{"compound": "ordered HgSe0.25S0.75", "space_group": "P-43m", "method": "DFT (PBEsol)", "theoretical density [g/cc]": 7.695, "average nearest-neighbour interatomic distance [Å]": 2.568, "lattice parameter along the a axis [Å]": 5.953, "S–neighbour distance averaged over the 4 closest atoms [Å]": 2.557, "Se–neighbour distance averaged over the 4 closest atoms [Å]": 2.641}
{"compound": "Ti3Mo3Al2", "space_group": "R32", "method": "DFT (PBEsol)", "theoretical density [g/cc]": 6.558, "average nearest-neighbour interatomic distance [Å]": 2.547, "lattice parameter along the a axis [Å]": 7.052, "lattice parameter c [Å]": 8.562, "average distance from the Mo site to its 14 nearest neighbors [Å]": 2.882}
{"compound": "ordered In0.75Al0.25As", "space_group": "P-4m2", "method": "DFT (PBEsol)", "theoretical density [g/cc]": 5.204, "average nearest-neighbour interatomic distance [Å]": 2.574, "lattice parameter along the a axis [Å]": 4.234, "lattice parameter c [Å]": 11.95, "average distance from the As site to its 4 nearest neighbors [Å]": 2.592}
{"compound": "TiCsBr3", "space_group": "P63/mmc", "method": "DFT (PBEsol)", "theoretical density [g/cc]": 4.659, "average nearest-neighbour interatomic distance [Å]": 2.845, "lattice parameter along the a axis [Å]": 7.693, "lattice parameter c [Å]": 5.848, "average distance from the Ti site to its 6 nearest neighbors [Å]": 2.634, "expt.": "a = 7.656, c = 6.357 Å (diffraction)"}
{"compound": "ordered Nb0.5Ta0.5C", "space_group": "R-3m", "method": "DFT (PBEsol)", "theoretical density [g/cc]": 11.25, "average nearest-neighbour interatomic distance [Å]": 2.219, "lattice parameter along the a axis [Å]": 3.143, "lattice parameter c [Å]": 15.41, "average distance from the Nb site to its 6 nearest neighbors [Å]": 2.232}
{"compound": "rock salt CaTe", "system": "(001)-plane biaxial strain: +2%", "method": "DFT (PBEsol)", "theoretical density [g/cc]": 4.322, "average nearest-neighbour interatomic distance [Å]": 3.128, "min. Te–1NN distance [Å]": 3.128, "maximum first-shell Te–neighbour separation r_max [Å]": 3.209, "relative change in the (001) interplanar spacing [%]": -0.566, "expt.": "unstrained CaTe (B1, Fm-3m): density = 4.33 g/cm³"}
{"compound": "cubic InP", "space_group": "F-43m", "system": "(110)-plane biaxial strain: -1%", "method": "DFT (PBEsol)", "theoretical density [g/cc]": 4.821, "average nearest-neighbour interatomic distance [Å]": 2.532, "min. P–1NN distance [Å]": 2.532, "maximum first-shell P–neighbour separation r_max [Å]": 2.541, "relative change in the (110) interplanar spacing [%]": 0.737, "expt.": "unstrained InP (F-43m): density = 4.79 g/cm³ (theoretical density)"}
{"compound": "ordered In0.5Sc0.5N", "space_group": "P3m1", "method": "DFT (PBEsol)", "theoretical density [g/cc]": 5.273, "average nearest-neighbour interatomic distance [Å]": 2.111, "lattice parameter along the a axis [Å]": 3.535, "lattice parameter c [Å]": 5.463, "average distance from the Sc site to its 4 nearest neighbors [Å]": 2.103}
{"compound": "SrSnGe", "space_group": "P-6m2", "method": "DFT (PBEsol)", "theoretical density [g/cc]": 5.414, "average nearest-neighbour interatomic distance [Å]": 2.984, "lattice parameter along the a axis [Å]": 4.709, "lattice parameter c [Å]": 4.455, "average distance from the Sn site to its 3 nearest neighbors [Å]": 2.719}
{"compound": "bcc Au", "method": "DFT (PBEsol)", "theoretical density [g/cc]": 19.20, "Au–neighbour distance averaged over the 8 closest atoms [Å]": 2.807, "expt.": "Au (Fm-3m): density = 19.3 g/cm³ (pure)"}
{"compound": "PbLi8O6", "space_group": "R-3", "method": "DFT (PBEsol)", "theoretical density [g/cc]": 4.305, "average nearest-neighbour interatomic distance [Å]": 1.930, "lattice parameter along the a axis [Å]": 5.535, "lattice parameter c [Å]": 15.64, "average distance from the Pb site to its 6 nearest neighbors [Å]": 2.199, "expt.": "a = 5.543, c = 15.63 Å (diffraction)"}
{"compound": "Heusler AlPd2Sc", "method": "DFT (PBEsol)", "theoretical density [g/cc]": 7.540, "average nearest-neighbour interatomic distance [Å]": 2.731, "lattice parameter along the a axis [Å]": 6.307, "average distance from the Al site to its 8 nearest neighbors [Å]": 2.731}
{"compound": "Ag2S", "space_group": "Pn-3m", "method": "r2SCAN meta-GGA", "theoretical density [g/cc]": 5.269, "average nearest-neighbour interatomic distance [Å]": 2.332, "lattice parameter along the a axis [Å]": 5.385, "average distance from the Ag site to its 2 nearest neighbors [Å]": 2.332, "expt.": "Ag2S (α, monoclinic, P21/c): density = 7.3 g/cm³"}
{"compound": "AlPN2", "space_group": "P-4m2", "method": "DFT (PBEsol)", "theoretical density [g/cc]": 3.328, "average nearest-neighbour interatomic distance [Å]": 1.902, "lattice parameter along the a axis [Å]": 3.339, "lattice parameter c [Å]": 7.695, "average distance from the P site to its 4 nearest neighbors [Å]": 1.894}
{"compound": "Li2ZnGe", "space_group": "F-43m", "method": "DFT (PBEsol)", "theoretical density [g/cc]": 4.501, "average nearest-neighbour interatomic distance [Å]": 2.630, "lattice parameter along the a axis [Å]": 6.074, "average distance from the Zn site to its 8 nearest neighbors [Å]": 2.630, "expt.": "a = 6.14 Å; Li2ZnGe (low-temperature β, Li2ZnSi type, P-3m1): density = 3.77 g/cm³ (X-ray density, X-ray diffraction)"}
{"compound": "AlRu2Nb3", "space_group": "P4/mmm", "method": "DFT (PBEsol)", "theoretical density [g/cc]": 8.812, "average nearest-neighbour interatomic distance [Å]": 2.731, "lattice parameter along the a axis [Å]": 2.980, "lattice parameter c [Å]": 10.77, "average distance from the Nb site to its 12 nearest neighbors [Å]": 2.841}